PET-MAD-S 1.6 (machine-learned potential) gives w-boron nitride a volume per atom of 5.9 A^3/atom. In experiments on BN (F-43m), the volume is 5.91 Å³/atom (diffraction). PBEsol predicts that cubic ReO3 in Pm-3m (+1.5% biaxial strain in the (110) plane, other dimensions held) (remark: doubtful) has an electronic DOS in a window of about ±0.2 eV centered on the Fermi energy of 0.231 states/eV per atom. LDA gives a sheet of Tl2O an average in-plane Young's modulus Y_2D of 33.36 N/m. PBEsol predicts that tetragonal Al₂RuLa₃O₉ in P4/mmm, #123 (remark: doubtful: it includes the strain energy of another functional's geometry) has a formation energy per atom of -2.98 eV per atom.